Computed values

PBEsol run on BiRh4Sr2Sb3 (C222), cadmium dopant on an antimony site (Cd_Sb) (5-fold site), 1/9 substitution finished: a-axis lattice constant = 6.500 angstrom, length of lattice vector b = 6.528 angstrom, cell parameter along the c axis = 10.47 angstrom, mean dopant–neighbour distance over the 5 closest atoms = 2.756 angstrom, ΔV/V (per-atom volumes) = 0.646 %
r²SCAN run on ScTe (P63/mmc), niobium dopant on a scandium site (Nb_Sc), 1/16 substitution finished: a-axis lattice constant = 4.103 angstrom, cell parameter along the c axis = 13.82 angstrom, mean dopant–neighbour distance over the 6 closest atoms = 2.958 angstrom, ΔV/V (per-atom volumes) = -0.734 %
r²SCAN run on CoTa (Cmcm) finished: a-axis lattice constant = 4.968 angstrom, length of lattice vector b = 8.293 angstrom, cell parameter along the c axis = 8.079 angstrom, theoretical density = 14.36 g/cm³, ⟨dNN⟩ = 2.527 angstrom, minimum atomic pair distance r_min = 2.381 angstrom
r²SCAN run on YLaS2 (R-3m) finished: a-axis lattice constant = 3.996 angstrom, cell parameter along the c axis = 20.15 angstrom, theoretical density = 5.218 g/cm³, ⟨dNN⟩ = 2.813 angstrom, minimum atomic pair distance r_min = 2.770 angstrom
HSE06 run on HgZnSSe (P2221), Te substituting for Se, 12.5% Te finished: a-axis lattice constant = 5.802 angstrom, length of lattice vector b = 5.880 angstrom, cell parameter along the c axis = 5.804 angstrom, mean dopant–neighbour distance over the 4 closest atoms = 2.688 angstrom, ΔV/V (per-atom volumes) = 1.370 %
r²SCAN run on RuVTi (I4mm), tungsten dopant on a titanium site (W_Ti), 1/9 substitution finished: a-axis lattice constant = 3.012 angstrom, cell parameter along the c axis = 9.327 angstrom, mean dopant–neighbour distance over the 14 closest atoms = 2.820 angstrom, ΔV/V (per-atom volumes) = -0.088 %
r²SCAN run on Ga4P3As (R3m), Cd substituting for Ga (site 6 of 8), 1 in 24 finished: a-axis lattice constant = 3.905 angstrom, cell parameter along the c axis = 76.44 angstrom, mean dopant–neighbour distance over the 4 closest atoms = 2.512 angstrom, ΔV/V (per-atom volumes) = 0.872 %
r²SCAN run on BiNbZr2 (P4/mmm) finished: a-axis lattice constant = 3.703 angstrom, cell parameter along the c axis = 6.405 angstrom, theoretical density = 9.159 g/cm³, ⟨dNN⟩ = 3.054 angstrom, minimum atomic pair distance r_min = 3.038 angstrom
r²SCAN run on RuMo7N8 (P3m1) finished: a-axis lattice constant = 5.730 angstrom, cell parameter along the c axis = 5.645 angstrom
r²SCAN run on Ba3Pt7Ga2 (C2/m), Al substituting for Pt (6-fold site), 1 in 21 finished: a-axis lattice constant = 10.01 angstrom, length of lattice vector b = 5.776 angstrom, cell parameter along the c axis = 9.101 angstrom, mean dopant–neighbour distance over the 6 closest atoms = 2.737 angstrom, ΔV/V (per-atom volumes) = -0.042 %
HSE06 run on CuNaS (P63/mmc) finished: a-axis lattice constant = 3.940 angstrom, cell parameter along the c axis = 8.052 angstrom
r²SCAN run on In2Ga2As3Sb (Cmm2) finished: a-axis lattice constant = 8.496 angstrom, length of lattice vector b = 8.452 angstrom, cell parameter along the c axis = 6.045 angstrom, theoretical density = 5.475 g/cm³, ⟨dNN⟩ = 2.554 angstrom, average bond length from In to its 4 closest atoms = 2.673 angstrom
HSE06 run on alpha-MoNiO4 (C2/m), titanium dopant on a molybdenum site (Ti_Mo) (site 1 of 2), 1/4 substitution finished: a-axis lattice constant = 9.283 angstrom, length of lattice vector b = 8.730 angstrom, cell parameter along the c axis = 7.657 angstrom, mean dopant–neighbour distance over the 4 closest atoms = 1.868 angstrom, ΔV/V (per-atom volumes) = -3.587 %
HSE06 run on Sr2TaNO3 (Cmcm) finished: a-axis lattice constant = 12.49 angstrom, length of lattice vector b = 5.779 angstrom, cell parameter along the c axis = 5.719 angstrom, theoretical density = 6.730 g/cm³, ⟨dNN⟩ = 2.139 angstrom, average bond length from Ta to its 6 closest atoms = 2.027 angstrom
HSE06 run on ZnKB3O6 (P-1) finished: a-axis lattice constant = 6.899 angstrom, length of lattice vector b = 6.881 angstrom, cell parameter along the c axis = 7.066 angstrom [measured: a = 6.744, b = 6.926, c = 7.072 Å (triclinic, edge-sharing BO4, 298 K, powder XRD, on the paper's own axes)]
PBEsol run on Sn5Ge11 (P1) finished: a-axis lattice constant = 4.201 angstrom, length of lattice vector b = 4.201 angstrom, cell parameter along the c axis = 27.82 angstrom